compound	symmetry	system	method	remark	result	experimental value
trigonal BaY2Te3	P-3m1	-	r²SCAN+rVV10	-	net magnetization 0.00 μB per atom	-
Zn3Te2S	Cc	-	r²SCANh	without LO-TO splitting	highest phonon wavenumber at q = 0 (without LO–TO splitting) 293 1/cm	-
tetragonal Ba2La2Sc2HfRu2As2O8	I4/mmm	-	r2SCAN	-	E_form -2.93 eV atom⁻¹	-
tetragonal TaNiPt2	I4/mmm	(001) surface, no spin	r2SCAN	-	E_vac − E_F 4.62 eV	-
monoclinic SrAg6Al4Ge2O12	C2/m	compare: mixture	LDA against the same mixture relaxed again	-	LDA energy relative to the mixture of competing phases 23 meV atom⁻¹	-
Cs2RbSrSiS4I	P21/c	-	r2SCAN	-	calculated electronic band gap 3.70 eV	-
3R-WSe2	-	-	r²SCAN+rVV10	-	bulk elastic modulus 51 GPa	WSe2 (P63/mmc): bulk modulus = 72 GPa
NaVWO6	F-43m	-	r²SCAN+U	-	net magnetization 0.00 μB per atom	-
Mo11Si5	I422	-	r2SCAN	-	E_form -0.21 eV atom⁻¹	-
tetragonal Sr3P2	I-42d	-	r²SCAN+rVV10	-	E_form -1.27 eV atom⁻¹	Sr3P2 (phase not stated): formation enthalpy = -152 kcal/mol (298 K)
tetragonal Y2SnSe2	P4/nmm	-	rev-vdW-DF2	-	E_form -1.54 eV atom⁻¹	-
CdSe2	Pnnm	-	r²SCAN+rVV10	-	density 5.97 g/cm^3; energy above the lowest-energy combination of other phases 58 meV atom⁻¹; atomization energy per atom 2.67 eV atom⁻¹	-
tetragonal MgGa2GeSb4	I-4	-	r2SCAN	-	density 4.98 g/cm^3; energy above the lowest-energy combination of other phases 62 meV atom⁻¹; atomization energy per atom 2.84 eV atom⁻¹	-
Y2Cu2O5	Pna21	-	r²SCAN+U	-	average volume per atom 13.1 Å3/atom	volume = 13.07 Å³/atom (diffraction)
tetragonal Mg2Au	P4/nmm	(001) surface	r2SCAN	-	surface energy σ 0.75 J m-2	-
romarchite (SnO)	-	temperature: 900, bands: hse06, carriers: electrons, doping: 19	strained cells' stresses (r²SCAN)	-	longitudinal elastic constant supplied to AMSET 71 GPa	-